Na2AlGaTe4 in I-42m / DFT-r2SCAN / energy of formation -0.77 eV per atom
CuCd<sub>2</sub>InSe<sub>4</sub> in Cm / BEEF-vdW / energy of formation -0.50 eV per atom
LaOH in F-43m / DFT-HSE06 / energy of formation -2.31 eV per atom
Sc<sub>2</sub>SeS in R-3m / SOGGA / energy of formation -1.84 eV per atom
Hf2Ti2CN in Cmmm / DFT-HSE06 / energy of formation -1.03 eV per atom
Sc<sub>2</sub>ZrN<sub>3</sub> in Immm / RPA@r2SCAN / energy of formation -2.03 eV per atom
Cd<sub>3</sub>GeI<sub>8</sub> in R-3m / TPSS (remark: doubtful: it includes the strain energy of another functional's geometry) / energy of formation -0.60 eV per atom
MnAg<sub>2</sub>SnTe<sub>4</sub> in I-42m / DFT-PBEsol / energy of formation -0.04 eV per atom
BeCd<sub>4</sub>Se<sub>2</sub>Te<sub>3</sub> in Cm / DFT-PBEsol / energy of formation -0.44 eV per atom
NbVF6 in I4/mmm / DFT-PBEsol / energy of formation -2.79 eV per atom
GaN in P4<sub>2</sub>/mnm / vdW-DF3-opt1 / energy of formation -0.57 eV per atom [expt.: GaN (P63mc): formation enthalpy -130 kJ/mol (a quantity whose measured values have been debated)]
In<sub>2</sub>BiAs in I-42d / rSCAN (remark: doubtful: it includes the strain energy of another functional's geometry) / energy of formation -0.21 eV per atom
NiCu3Ga2 in P-3m1 / RPA@r2SCAN / energy of formation 0.04 eV per atom
PbCaS<sub>2</sub> in R-3m / WC / energy of formation -1.47 eV per atom
Ba<sub>2</sub>ZnAsP in Ima2 / MS1 / energy of formation -1.01 eV per atom
TaWNb<sub>2</sub>P<sub>4</sub> in Fmm2 / DFT-HSE06 / energy of formation -0.99 eV per atom
tetragonal In2GaZr in I4/mmm, no. 139 / DFT (LDA) / energy of formation -0.43 eV per atom
Mg2AuAg in Fm-3m, started as Fm-3m / DFT-HSE06 (remark: doubtful: it includes the strain energy of another functional's geometry) / energy of formation -0.43 eV per atom
KNaLi<sub>2</sub>S<sub>2</sub> in P4mm / DFT-HSE06 / energy of formation -1.29 eV per atom
Rb3TaSe2Po2 in Fmm2 / PET-MAD-S 1.6 (machine-learned potential) / energy of formation -1.05 eV per atom
Cu2Sb in P4/nmm / MS-PBEl / energy of formation -0.02 eV per atom [expt.: formation enthalpy -12 kJ/mol (thermochemical compilation)]
Zr<sub>5</sub>TiSi<sub>4</sub> in P4/m / r2SCAN+SOC / energy of formation -0.91 eV per atom
CaAcGaO<sub>4</sub> in I4mm / DFT-PBEsol / energy of formation -2.78 eV per atom
ZrPt2S3Se3 in P3m1 / vdW-DF (remark: doubtful: it includes the strain energy of another functional's geometry) / energy of formation -0.69 eV per atom
LaY<sub>3</sub>O<sub>6</sub> in R3 / DFT-PBEsol / energy of formation -3.56 eV per atom
LiAg<sub>2</sub>BiCl<sub>6</sub> in R3 / DFT-r2SCAN / energy of formation -1.12 eV per atom
TaNb<sub>3</sub>As<sub>4</sub>P<sub>4</sub> in P1 / PET-MAD-S 1.6 (machine-learned potential) / energy of formation -0.66 eV per atom
Na<sub>4</sub>ZnP<sub>2</sub> in R-3m / DFT-r2SCAN / energy of formation -0.51 eV per atom
LiCdAlS<sub>3</sub> in Cm / SevenNet-0 (machine-learned potential) / energy of formation -1.05 eV per atom
InBi<sub>2</sub>AsTa<sub>4</sub>O<sub>16</sub> in P1 / WC (remark: doubtful: it includes the strain energy of another functional's geometry) / energy of formation -2.32 eV per atom
Pb4STe3 in R-3m / PET-OMAD-S (machine-learned potential) / energy of formation -0.40 eV per atom
MoWSe6 in C2/m / AM05 (remark: doubtful: it includes the strain energy of another functional's geometry) / energy of formation -0.23 eV per atom